| compound | space group | functional | result | experimental value |
|---|---|---|---|---|
| Zr5Ru4Pt | P4/mmm | DFT (r2SCAN) | plasma frequency ω_p 4.39 eV; rms band velocity at the Fermi level 4.52 ×10⁵ m/s; electrical resistivity times electron MFP 12.8 ×10⁻¹⁶ Ω m²; lowest Drude plasma frequency 4.28 eV; plasma frequency along the direction where it is highest 4.58 eV; ρλ product along the best axis 10.8 ×10⁻¹⁶ Ω m² | - |
| yttrium silver tin telluride (Y2Ag3SnTe6) | C2/m, no. 12 | r2SCAN+rVV10 | plasma frequency ω_p 1.86 eV; rms band velocity at the Fermi level 4.48 ×10⁵ m/s; electrical resistivity times electron MFP 67.8 ×10⁻¹⁶ Ω m²; lowest Drude plasma frequency 1.27 eV; plasma frequency along the direction where it is highest 2.13 eV; ρλ product along the best axis 53.5 ×10⁻¹⁶ Ω m² | - |
| TlAgZrTeSeS | P21/m, no. 11 | r2SCAN+rVV10 | plasma frequency ω_p 0.25 eV; rms band velocity at the Fermi level 1.56 ×10⁵ m/s; lowest Drude plasma frequency 0.10 eV; plasma frequency along the direction where it is highest 0.37 eV; ρλ product along the best axis 682 ×10⁻¹⁶ Ω m² | - |
| Lu2ReB6 | Pbam | DFT (r2SCAN) | plasma frequency ω_p 2.42 eV; rms band velocity at the Fermi level 3.49 ×10⁵ m/s; electrical resistivity times electron MFP 33.2 ×10⁻¹⁶ Ω m²; lowest Drude plasma frequency 1.44 eV; plasma frequency along the direction where it is highest 3.51 eV; ρλ product along the best axis 16.1 ×10⁻¹⁶ Ω m² | - |
| Er-Au-Sn compound Er2Au2Sn | P42/mnm, no. 136 | DFT (r2SCAN) | plasma frequency ω_p 3.25 eV; rms band velocity at the Fermi level 5.55 ×10⁵ m/s; electrical resistivity times electron MFP 28.5 ×10⁻¹⁶ Ω m²; lowest Drude plasma frequency 2.81 eV; plasma frequency along the direction where it is highest 3.99 eV; ρλ product along the best axis 17.9 ×10⁻¹⁶ Ω m² | - |
| MoCo3Ga2 | P4/mmm | DFT (r2SCAN) | plasma frequency ω_p 4.11 eV; rms band velocity at the Fermi level 4.36 ×10⁵ m/s; electrical resistivity times electron MFP 14.2 ×10⁻¹⁶ Ω m²; lowest Drude plasma frequency 2.89 eV; plasma frequency along the direction where it is highest 4.60 eV; ρλ product along the best axis 11.7 ×10⁻¹⁶ Ω m² | - |
| Ta-Fe-Ru compound Ta5FeRu4 | P4/mmm, no. 123 | DFT (r2SCAN) | plasma frequency ω_p 3.99 eV; rms band velocity at the Fermi level 4.02 ×10⁵ m/s; electrical resistivity times electron MFP 14.5 ×10⁻¹⁶ Ω m²; lowest Drude plasma frequency 2.69 eV; plasma frequency along the direction where it is highest 4.50 eV; ρλ product along the best axis 11.5 ×10⁻¹⁶ Ω m² | - |
| Y-Pd-Ag compound Y6PdAg5 | Cmmm, no. 65 | DFT (r2SCAN) | plasma frequency ω_p 4.55 eV; rms band velocity at the Fermi level 5.64 ×10⁵ m/s; electrical resistivity times electron MFP 14.0 ×10⁻¹⁶ Ω m²; lowest Drude plasma frequency 4.41 eV; plasma frequency along the direction where it is highest 4.66 eV; ρλ product along the best axis 13.7 ×10⁻¹⁶ Ω m² | - |
| Hf-Ta-Co compound HfTaCo2 | Cmcm, no. 63 | DFT (r2SCAN) | plasma frequency ω_p 3.47 eV; rms band velocity at the Fermi level 3.46 ×10⁵ m/s; electrical resistivity times electron MFP 16.8 ×10⁻¹⁶ Ω m²; lowest Drude plasma frequency 3.41 eV; plasma frequency along the direction where it is highest 3.51 eV; ρλ product along the best axis 15.5 ×10⁻¹⁶ Ω m² | - |
| La7AsS5 | Cmcm, no. 63 | r2SCAN+rVV10 | plasma frequency ω_p 2.43 eV; rms band velocity at the Fermi level 3.45 ×10⁵ m/s; electrical resistivity times electron MFP 30.8 ×10⁻¹⁶ Ω m²; lowest Drude plasma frequency 1.88 eV; plasma frequency along the direction where it is highest 2.84 eV; ρλ product along the best axis 25.1 ×10⁻¹⁶ Ω m² | - |
| strontium iridium silver carbide (Sr2IrAgC) | P4/mmm, no. 123 | DFT (r2SCAN) | plasma frequency ω_p 4.22 eV; rms band velocity at the Fermi level 6.83 ×10⁵ m/s; electrical resistivity times electron MFP 19.8 ×10⁻¹⁶ Ω m²; lowest Drude plasma frequency 2.10 eV; plasma frequency along the direction where it is highest 6.68 eV; ρλ product along the best axis 8.17 ×10⁻¹⁶ Ω m² | - |
| titanium selenide (TiSe2) | R-3m, no. 166 | r2SCAN+rVV10 | plasma frequency ω_p 1.81 eV; rms band velocity at the Fermi level 3.90 ×10⁵ m/s; electrical resistivity times electron MFP 66.8 ×10⁻¹⁶ Ω m²; lowest Drude plasma frequency 0.61 eV; plasma frequency along the direction where it is highest 2.17 eV; ρλ product along the best axis 48.4 ×10⁻¹⁶ Ω m² | TiSe2 (P-3m1): plasma energy = 0.992 eV (single crystal, in the basal plane, 300 K, Drude-Lorentz fit to infrared reflectance) |
| Mg-Fe-Sn compound MgFeSn2 | Cmcm, no. 63 | DFT (r2SCAN) | plasma frequency ω_p 2.96 eV; rms band velocity at the Fermi level 3.77 ×10⁵ m/s; electrical resistivity times electron MFP 22.9 ×10⁻¹⁶ Ω m²; lowest Drude plasma frequency 2.60 eV; plasma frequency along the direction where it is highest 3.32 eV; ρλ product along the best axis 17.7 ×10⁻¹⁶ Ω m² | - |
| lanthanum iridium germanide (La3IrGe3) | C2/m, no. 12 | DFT (r2SCAN) | plasma frequency ω_p 2.09 eV; rms band velocity at the Fermi level 2.45 ×10⁵ m/s; electrical resistivity times electron MFP 33.0 ×10⁻¹⁶ Ω m²; lowest Drude plasma frequency 1.58 eV; plasma frequency along the direction where it is highest 2.47 eV; ρλ product along the best axis 26.8 ×10⁻¹⁶ Ω m² | - |
| strontium tantalum selenide (SrTa3Se6) | P63/mcm, no. 193 | r2SCAN+rVV10 | plasma frequency ω_p 2.07 eV; rms band velocity at the Fermi level 3.30 ×10⁵ m/s; electrical resistivity times electron MFP 38.0 ×10⁻¹⁶ Ω m²; lowest Drude plasma frequency 1.30 eV; plasma frequency along the direction where it is highest 2.37 eV; ρλ product along the best axis 29.3 ×10⁻¹⁶ Ω m² | - |
| Pt-Ag-Au compound PtAg3Au4 | Immm, no. 71 | DFT (r2SCAN) | plasma frequency ω_p 6.47 eV; rms band velocity at the Fermi level 10.3 ×10⁵ m/s; electrical resistivity times electron MFP 12.7 ×10⁻¹⁶ Ω m²; lowest Drude plasma frequency 5.79 eV; plasma frequency along the direction where it is highest 6.81 eV; ρλ product along the best axis 10.7 ×10⁻¹⁶ Ω m² | - |
| Sc-Hf-Co compound Sc4HfCo5 | P4/mmm, no. 123 | DFT (r2SCAN) | plasma frequency ω_p 4.24 eV; rms band velocity at the Fermi level 5.52 ×10⁵ m/s; electrical resistivity times electron MFP 16.2 ×10⁻¹⁶ Ω m²; lowest Drude plasma frequency 3.83 eV; plasma frequency along the direction where it is highest 4.43 eV; ρλ product along the best axis 14.8 ×10⁻¹⁶ Ω m² | - |
| Hf7As2P2 | Imm2, no. 44 | DFT (r2SCAN) | plasma frequency ω_p 2.72 eV; rms band velocity at the Fermi level 3.22 ×10⁵ m/s; electrical resistivity times electron MFP 23.5 ×10⁻¹⁶ Ω m²; lowest Drude plasma frequency 2.06 eV; plasma frequency along the direction where it is highest 3.31 eV; ρλ product along the best axis 16.2 ×10⁻¹⁶ Ω m² | - |
| titanium gallium arsenide (Ti6GaAs2) | P-62m, no. 189 | DFT (r2SCAN) | plasma frequency ω_p 2.15 eV; rms band velocity at the Fermi level 2.92 ×10⁵ m/s; electrical resistivity times electron MFP 31.5 ×10⁻¹⁶ Ω m²; lowest Drude plasma frequency 1.53 eV; plasma frequency along the direction where it is highest 3.03 eV; ρλ product along the best axis 16.3 ×10⁻¹⁶ Ω m² | - |
| ZrTiAuIn | P4mm | DFT (r2SCAN) | plasma frequency ω_p 4.35 eV; rms band velocity at the Fermi level 4.40 ×10⁵ m/s; electrical resistivity times electron MFP 12.1 ×10⁻¹⁶ Ω m²; lowest Drude plasma frequency 3.21 eV; plasma frequency along the direction where it is highest 4.82 eV; ρλ product along the best axis 9.88 ×10⁻¹⁶ Ω m² | - |
| yttrium cobalt boride (YCoB4) | I4/mmm, no. 139 | DFT (r2SCAN) | plasma frequency ω_p 1.72 eV; rms band velocity at the Fermi level 2.27 ×10⁵ m/s; electrical resistivity times electron MFP 40.3 ×10⁻¹⁶ Ω m²; lowest Drude plasma frequency 1.68 eV; plasma frequency along the direction where it is highest 1.81 eV; ρλ product along the best axis 32.7 ×10⁻¹⁶ Ω m² | - |
| Ca-Mg-Al compound Ca6Mg3Al | P21/m, no. 11 | DFT (r2SCAN) | plasma frequency ω_p 2.50 eV; rms band velocity at the Fermi level 3.30 ×10⁵ m/s; electrical resistivity times electron MFP 28.6 ×10⁻¹⁶ Ω m²; lowest Drude plasma frequency 2.18 eV; plasma frequency along the direction where it is highest 2.69 eV; ρλ product along the best axis 24.6 ×10⁻¹⁶ Ω m² | - |
| BaYPd2Al4 | Amm2 | DFT (r2SCAN) | plasma frequency ω_p 3.58 eV; rms band velocity at the Fermi level 4.33 ×10⁵ m/s; electrical resistivity times electron MFP 18.3 ×10⁻¹⁶ Ω m²; lowest Drude plasma frequency 2.99 eV; plasma frequency along the direction where it is highest 4.20 eV; ρλ product along the best axis 13.6 ×10⁻¹⁶ Ω m² | - |
| Pt4B | R-3m | DFT (r2SCAN) | plasma frequency ω_p 5.34 eV; rms band velocity at the Fermi level 5.20 ×10⁵ m/s; electrical resistivity times electron MFP 10.0 ×10⁻¹⁶ Ω m²; lowest Drude plasma frequency 4.37 eV; plasma frequency along the direction where it is highest 5.77 eV; ρλ product along the best axis 8.61 ×10⁻¹⁶ Ω m² | - |
| gadolinium palladium silicide (Gd2PdSi3) | P6/mmm, no. 191 | DFT (r2SCAN) | plasma frequency ω_p 3.07 eV; rms band velocity at the Fermi level 4.41 ×10⁵ m/s; electrical resistivity times electron MFP 24.1 ×10⁻¹⁶ Ω m²; lowest Drude plasma frequency 3.04 eV; plasma frequency along the direction where it is highest 3.13 eV; ρλ product along the best axis 22.2 ×10⁻¹⁶ Ω m² | - |
| Ni3PtO | Pm-3m | DFT (r2SCAN) | plasma frequency ω_p 3.94 eV; rms band velocity at the Fermi level 3.32 ×10⁵ m/s; electrical resistivity times electron MFP 11.4 ×10⁻¹⁶ Ω m²; current spin polarization -24 % | - |
| titanium nickel arsenide (TiNi9As2) | P4/mmm, no. 123 | DFT (r2SCAN) | plasma frequency ω_p 2.62 eV; rms band velocity at the Fermi level 2.29 ×10⁵ m/s; electrical resistivity times electron MFP 18.1 ×10⁻¹⁶ Ω m²; lowest Drude plasma frequency 1.76 eV; plasma frequency along the direction where it is highest 2.96 eV; ρλ product along the best axis 14.5 ×10⁻¹⁶ Ω m² | - |
| Hf-Ta-Nb compound HfTaNb4 | C2/m, no. 12 | DFT (r2SCAN) | plasma frequency ω_p 6.11 eV; rms band velocity at the Fermi level 4.09 ×10⁵ m/s; electrical resistivity times electron MFP 5.79 ×10⁻¹⁶ Ω m²; lowest Drude plasma frequency 5.01 eV; plasma frequency along the direction where it is highest 6.94 eV; ρλ product along the best axis 4.46 ×10⁻¹⁶ Ω m² | - |
| HoCuGe | P63/mmc | DFT (r2SCAN) | plasma frequency ω_p 2.85 eV; rms band velocity at the Fermi level 4.64 ×10⁵ m/s; electrical resistivity times electron MFP 34.4 ×10⁻¹⁶ Ω m²; lowest Drude plasma frequency 1.83 eV; plasma frequency along the direction where it is highest 3.25 eV; ρλ product along the best axis 26.6 ×10⁻¹⁶ Ω m² | - |
| Sr-Pd-Zn compound Sr6PdZn5 | Cmmm, no. 65 | DFT (r2SCAN) | plasma frequency ω_p 3.97 eV; rms band velocity at the Fermi level 4.83 ×10⁵ m/s; electrical resistivity times electron MFP 16.8 ×10⁻¹⁶ Ω m²; lowest Drude plasma frequency 3.65 eV; plasma frequency along the direction where it is highest 4.25 eV; ρλ product along the best axis 14.4 ×10⁻¹⁶ Ω m² | - |
| Ca-Pd-Au-Ga compound Ca2Pd3AuGa4 | P-4m2, no. 115 | DFT (r2SCAN) | plasma frequency ω_p 5.20 eV; rms band velocity at the Fermi level 6.40 ×10⁵ m/s; electrical resistivity times electron MFP 12.3 ×10⁻¹⁶ Ω m²; lowest Drude plasma frequency 4.21 eV; plasma frequency along the direction where it is highest 5.63 eV; ρλ product along the best axis 10.3 ×10⁻¹⁶ Ω m² | - |
| La-Ir-In-Ga compound LaIrInGa4 | P4/mmm, no. 123 | DFT (r2SCAN) | plasma frequency ω_p 4.55 eV; rms band velocity at the Fermi level 7.28 ×10⁵ m/s; electrical resistivity times electron MFP 18.2 ×10⁻¹⁶ Ω m²; lowest Drude plasma frequency 3.43 eV; plasma frequency along the direction where it is highest 5.02 eV; ρλ product along the best axis 14.8 ×10⁻¹⁶ Ω m² | - |